Simulation summary

[DFT (LDA)] ZrPdSe4 (space group P2/m, No. 10), +1.2% [001] uniaxial strain: cell volume per atom = 21.4 Å^3/atom
[DFT (PBEsol)] Cs2SiF6 (space group Fm-3m, No. 225): cell volume per atom = 19.3 Å^3/atom; vs measured: volume 19.52 Å³/atom (diffraction)